crystal	symmetry	case	method	result	measured
indium vanadate-III	-	-1.5% biaxial strain in the (100) plane	DFT (PBEsol)	static relative permittivity 9.3	-
TiW₂Sb	P4₂/mmc	-	DFT (r2SCAN)	formation enthalpy 0.04 eV per atom	-
Pt₅SiAs	P4/mmm	-	DFT (LDA)	formation enthalpy -0.25 eV per atom	-
CePt₅	P6/mmm	-	WC	atomic volume 18.1 Å³ per atom	volume = 18.19 Å³/atom (diffraction)